Simulation summary

* KBiZr2O6 (space group Amm2): DFT (PBEsol) formation energy -2.7 eV/atom
* Bi2AuAgBa2 (space group P-6m2): DFT (LDA) (remark: without LO-TO splitting) highest zone-center phonon frequency 138 cm-1
* indium(II) telluride (space group Pm-3m): revPBE (remark: doubtful) density of states within about 0.2 eV of the Fermi level 0.551 states/eV per atom
* 2H-tungsten telluride (space group P63/mmc): rev-vdW-DF2 (remark: doubtful) lattice constant c 14.11 Å
* GeSi5 (space group Pmma), uniaxially strained by -2.4% along [010], zero transverse strain: DFT (r2SCAN) (remark: doubtful) mean electron effective mass 0.28 m_e
* ZrHfMo4N6 (space group P-3m1): r²SCAN+rVV10 density of states within about 0.4 eV of the Fermi level 0.327 states/eV per atom
* La3Re2O10 (space group C2/m), -2.25% biaxial strain in the (001) plane: DFT (PBE) volume 13 Å³/atom; vs measured: unstrained La3Re2O10 (C2/m): volume 13.31 Å³/atom (diffraction)
* ordered InP0.5As0.5 (space group P-4m2), under biaxial strain of -1% in the (100) plane: GFN1-xTB (tight binding) lowest optical phonon at the zone centre (negative if imaginary) 27.88 cm⁻¹
* Al4TeSeS2 (space group P3m1), P = 6 GPa: LAK hole mass (harmonic mean over directions) 0.297 m_e
* CdSn5S6 (space group Cmm2): HSE06@PBE calculated smallest direct gap 0.752 eV
* HfGeSi2O8 (space group P2/m): SCAN calculated smallest direct gap 2.410 eV
* Au5Rb (space group P6/mmm): DFT (PBEsol) volume 21 Å³/atom; vs measured: volume 21.30 Å³/atom (diffraction)
* HfTiTe4 (space group P-3m1): DFT (LDA) density of states within about 0.2 eV of the Fermi level 0.411 states/eV per atom
* FeMo3N4 (space group P2/m): SevenNet-0 (machine-learned potential) volume 10 Å³/atom
* BFO (space group R3m): DFT (PBEsol) volume 12 Å³/atom; vs measured: BiFeO3 (R3c): volume 12.48 Å³/atom (diffraction)
* ordered Si3.5Ge1.5C2 (space group Cm): PET-OMAD-S (machine-learned potential) bulk modulus 132 GPa
* TaVS5 (space group P2/m): DFT (PBEsol) shortest distance from V to its first shell of neighbours 2.190 Å, longest distance from V to its first shell of neighbours 2.665 Å
* MoAsI (space group P-6m2): DFT (LDA) (remark: doubtful: it includes the strain energy of another functional's geometry) formation energy 0.0 eV/atom
* Pb2ZrTiO6 (space group P4/mmm): DFT (PBE) formation energy -2.3 eV/atom
* BiSb3S6, sheet, on the lattice of BiSb3Se6: r²SCAN+rVV10 (remark: doubtful) ionization energy 6.2 eV
* TiNbAlC (space group P-3m1), P-3m1 order with 17% unlike pairs: DFT (PBEsol) calculated band gap 0.0 eV
* Sc2AlGaO6 (space group R3), +1.2% biaxial strain in the (0001) plane: DFT (LDA) hole mass (harmonic mean over directions) 1.000 m_e
* NbBiBa2O6 (space group P4/mmm): MS2 density of states within about 0.2 eV of the Fermi level 0.120 states/eV per atom
* WTaC2 (space group P3m1), uniaxially strained by -3.6% along [1-100], zero transverse strain: DFT (r2SCAN) density of states within about 0.2 eV of the Fermi level 0.542 states/eV per atom, mean Fermi velocity 3.757 10⁵ m/s, uniaxial stress, positive in tension -10.60 GPa